DFT results

PET-OMat-S (machine-learned potential) gives Cs2SrClI3 (Immm, No. 71) (on the lattice of Cs2CaClI3) a modulus of rigidity (Hill average) of 5.36 GPa, a Young's modulus E in the Hill approximation of 14.53 GPa, a Poisson's ratio (Voigt–Reuss–Hill average) of 0.356, a polycrystalline longitudinal sound velocity of 2.512 km s⁻¹, a shear sound speed (polycrystalline) of 1.187 km s⁻¹ and a Θ_D (elastic) of 109.4 K. DFT (LDA) gives ScIrCo2 (P4/mmm, No. 123) a volume per atom of 13 Å³/atom. DFT (LDA) gives Ni7Si (Fm-3m, No. 225) a computed band gap of 0.0 eV. DFT-r2SCAN predicts that Cs2Sc2Bi2S (I4/mmm, No. 139) has an electronic density of states near the Fermi level (within about 0.2 eV) of 0.265 states/eV per atom. DFT-r2SCAN gives Mg2SSe (Pmmn, No. 59) a lattice parameter a of 3.763 angstrom, a lattice constant b of 5.337 angstrom, a c of 7.543 angstrom, a ρ of 3.500 g/cm^3 and a ⟨d_NN⟩ of 2.620 angstrom. WC predicts that RhCuAl2 (P4/mmm) has a stiffness matrix element C13 of 140.5 GPa, a stiffness matrix element C33 of 200.8 GPa, a stiffness matrix element C44 of 113.9 GPa, a Poisson's ratio (Voigt–Reuss–Hill average) of 0.305, a polycrystalline longitudinal sound velocity of 6.142 km s⁻¹ and a shear sound speed (polycrystalline) of 3.251 km s⁻¹. PET-OMat-S (machine-learned potential) predicts that FeCo8 (I4/mmm, No. 139) (+1% uniaxial strain along [100]) has an energy relative to the unstrained structure of 0.746 meV per atom and a uniaxial stress σ (positive in tension) of 2.134 GPa. DFT-r2SCAN predicts that zirconium digermanide (ZrGe2) (P4/nmm, No. 129) has a ρ of 6.856 g/cm^3, a ⟨d_NN⟩ of 2.744 angstrom, a lattice parameter a of 3.625 angstrom, a c of 8.718 angstrom and a smallest separation between any zirconium atom and another atom of 2.835 angstrom. DFT-r2SCAN predicts that Mn2Co4GeSb (P4/mmm, No. 123) has a net magnetization of 1.4 Bohr magnetons per atom. MACE-MPA-0 (machine-learned potential) gives Ti2Ni2Zn3 (C2/m, No. 12) (remark: without LO-TO splitting) a highest phonon wavenumber at q = 0 (without LO–TO splitting) of 257 cm^-1. SevenNet-l3i5 (machine-learned potential) predicts that BaRuO4 (I41/amd, No. 141) (remark: without LO-TO splitting) has a highest phonon wavenumber at q = 0 (without LO–TO splitting) of 824 cm^-1. DFT-r2SCAN predicts that Ir4HgGa3 (P4/mmm, No. 123) has a volume per atom of 15 Å³/atom. DFT-PBEsol gives In3AlN2As2 (Pm, No. 6) (on the lattice of Ga3AlN2As2) an electronic density of states near the Fermi level (within about 0.2 eV) of 0.200 states/eV per atom. PET-OMat-S (machine-learned potential) gives GaAl4N2As3 (R3m) (remark: without LO-TO splitting) a highest phonon wavenumber at q = 0 (without LO–TO splitting) of 687 cm^-1. LMBJ predicts that Y2ScGaN4 (C2, No. 5) has a hole conductivity effective mass (directional harmonic mean) of 0.471 m0. WC gives InGaNSb (P3m1, No. 156) (remark: doubtful: the k-mesh, or the interpolation on it, may be too coarse) an electronic density of states near the Fermi level (within about 0.2 eV) of 0.273 states/eV per atom. DFT-HSE06 predicts that MgZn5Te6 (P3m1) has a computed band gap of 2.3 eV. r2SCAN+D3(BJ) gives C4H4N2O3 (P-1, No. 2) (at 6 GPa) a volume per atom of 7 Å³/atom. Experimentally, C4H4N2O3 (P-1) at ambient pressure has a volume of 9.08 Å³/atom (150 K, diffraction). WC gives Sc4CAs2 (I4/mmm, No. 139) an electronic density of states near the Fermi level (within about 0.2 eV) of 0.836 states/eV per atom. DFT-HSE06 predicts that AlSb2GaN4 (I-4, No. 82) has a computed band gap of 0.0 eV. PET-MAD-S 1.6 (machine-learned potential) gives MgLi2SiS2Se2 (Pm, No. 6) (Pm order with 58% unlike pairs) a volume per atom of 22 Å³/atom. SevenNet-0 (machine-learned potential) gives Li2PbSn (F-43m, No. 216) a lowest zone-centre optic mode frequency (negative when imaginary) of 79.98 cm^-1. DFT (LDA) gives CoWP2 (P63/mmc, No. 194) a volume per atom of 13 Å³/atom. PET-OMat-S (machine-learned potential) gives TiCoCuIr (F-43m, No. 216) a ΔH_f of -0.2 eV atom⁻¹.